Simulation summary

Compound  Space group  System  Functional  Result  expt.
CsBi2F7  R-3m  -  r²SCAN  crystal density 6.14 g/cm^3; energy relative to competing phases 59 meV atom⁻¹; energy of cohesion 3.80 eV atom⁻¹  -
Pt2BeZn  P4/mmm  -  GGA-PBE  formation energy per atom -0.66 eV atom⁻¹  -
AgTaWO6  Imm2  -  r²SCAN  magnetization M 0.00 μ_B/atom  -
L12 ScAl3  Pm-3m  -  r²SCAN  crystal density 3.07 g/cm^3; energy relative to competing phases -81 meV atom⁻¹; energy of cohesion 4.18 eV atom⁻¹; electronic density of states at the Fermi level N(EF) 0.31 per eV per atom  density = 3.032 g/cm³ (X-ray density)
Ti2MoPdCd  I4mm  -  linear response in PBEsol  dimensionless e-ph coupling constant 0.32  -
Zn4PdO5  P42/mmc  -  r²SCAN  magnetization M 0.00 μ_B/atom  -
SrCu2GeS4  P3221  -  self-consistent phonons (a learned potential corrected by r2SCAN, on DFT's structure as the potential relaxed it when warm)  SCPH volume V at room temperature with an interatomic potential corrected to the r2SCAN level 20.96 Å3/atom; degree of anharmonicity at room temperature (SCPH, machine-learned potential corrected to r2SCAN) 0.28; anharmonicity score at room temperature for classical nuclei from SCPH with an r²SCAN-corrected ML potential 0.27  SrCu2GeS4 (P32): volume = 20.81 Å³/atom (diffraction)
SrPd2Ga2  I4/mmm  compare: mixture  GGA-PBEsol  PBEsol equilibrium volume 19.59 Å3/atom; PBEsol formation energy -0.706 eV atom⁻¹  -
BaCuScTe3  Cmcm  temperature: 190  self-consistent phonons (a learned potential corrected by r2SCAN, on DFT's structure as the potential relaxed it when warm)  lowest static mode wavenumber in the superlattice at 190 K from SCPH using an r2SCAN-corrected machine-learned force field 20 cm⁻¹; SCPH static frequency of the lowest cell-doubling phonon at 190 K with an r2SCAN-corrected MLIP 20 cm⁻¹; static ω(Γ) of the lowest optical branch at T = 190 K (SCPH, ML potential corrected to r2SCAN) 43 cm⁻¹; SCPH anharmonicity parameter σ at T = 190 K with quantum nuclear motion, using an interatomic potential corrected to the r2SCAN level 0.24; SCPH volume V at T = 190 K with an interatomic potential corrected to the r2SCAN level 29.87 Å3/atom; vibrational contribution to the free energy at 190 K by SCPH with an interatomic potential corrected to the r2SCAN level -13.3 meV atom⁻¹  -
CaPt2B  P6222  -  r²SCAN  hyperbolic window width ΔE 0.00 eV; C*ab 5; lightness index L* 78; a* (CIE 1976 L*a*b*) 0.00; CIE b* 5; minimum principal-axis plasma energy ħω_p,min 2.59 eV  -
YMgSn  I4/mmm  -  r²SCAN  formation energy per atom -0.68 eV atom⁻¹  -
SrAu2Si2  I4/mmm  -  r²SCAN  crystal density 9.00 g/cm^3; energy of cohesion 4.12 eV atom⁻¹; electronic density of states at the Fermi level N(EF) 0.296 per eV per atom  -